Computed values

formula	symmetry	functional	mean atomic volume [Å³/atom]	expt.
monoclinic As2S	C2/c, no. 15	r2SCAN	29.4	-
cubic KTaBr6	F-43m, no. 216	r2SCAN+rVV10	34.6	-
monoclinic La2NiFeO6	C2/m, no. 12	r2SCAN+U	11.8	-
hexagonal dimagnesium silicide	P-62m, no. 189	PBE	19.7	Mg2Si (Fm-3m): volume 21.22 Å³/atom (diffraction)